formula  symmetry  case  theory  remark  V/N [Å^3/atom]  expt.
ordered YSc₀.₅In₀.₅N₂  R-3m, rhombohedral  -  PET-OMat-S (machine-learned potential)  -  13  -
Zr₂TiC₃  I4/mmm, tetragonal  -  LDA  -  12  -
LiHF₂  I4/mcm, tetragonal  -  revPBE  -  9  -
InCu  P4/nmm, tetragonal  -  r²SCAN  -  18  -
CaCd₂P₂  P-3m1, trigonal  (0001) biaxial strain, ε = -1.2%  GGA-PBEsol  -  21  unstrained CaCd2P2 (P-3m1): volume = 22.28 Å³/atom (diffraction)
akimotoite (MgSiO₃)  -  P = 12 GPa  rigid-ion Morse (force field)  -  9  MgSiO3 (R-3) at ambient pressure: volume = 8.75 Å³/atom (diffraction)
Ga₃Ni₂  P-3m1, trigonal  -  GGA-PBEsol  -  13  volume = 13.89 Å³/atom (diffraction)
IrCuAl₂  P4/mmm, tetragonal  -  PET-OMAD-S (machine-learned potential)  -  13  -
LaB₆  Pm-3m, cubic  +1% [001] uniaxial strain  SevenNet-0 (machine-learned potential)  -  10  unstrained LaB6 (Pm-3m): volume = 10.26 Å³/atom (diffraction)
Hf₃VN₄  Pm-3m, cubic  -  PET-OMat-S (machine-learned potential)  not the ground state  11  -
marcasite-type FeSe₂  -  -2% [001] uniaxial strain  GGA-PBEsol  -  16  unstrained FeSe2 (Pnnm): volume = 16.52 Å³/atom (198 K, diffraction)
rocksalt ScBi  -  -  revTPSS  -  27  -
Sr2NH  R-3m  +2.4% uniaxial strain along [11-20]  SevenNet-0+D3(BJ) (machine-learned potential)  -  19  -
CaAl₂Ga₂  P-3m1, trigonal  -  optB88-vdW  -  23  CaAl2Ga2 (I4/mmm): volume = 20.16 Å³/atom (diffraction)
Al₂Sn  Fm-3m, cubic  -  GGA-PBE  -  25  -
α-BeSO₄  -  (001) biaxial strain, ε = +1%  SevenNet-l3i5 (machine-learned potential)  -  13  unstrained BeSO4 (I-4): volume = 11.59 Å³/atom (diffraction)